{"compound": "molybdenum tantalum vanadium oxide (MoTa2VO8)", "space_group": "Cm, No. 8", "system": "+0.5% biaxial strain parallel to (001)", "method": "DFT (PBE)", "calculated band gap [eV]": 0.00}
{"compound": "ordered In0.5Ga0.5N", "space_group": "P3m1, No. 156", "system": "uniaxial [11-20] strain of -1%", "method": "revPBE", "calculated band gap [eV]": 0.37, "measured": "In0.5Ga0.5N (alloy, wurtzite, P63mc): band gap = 1.75 eV (film, 295 K, optical absorption)"}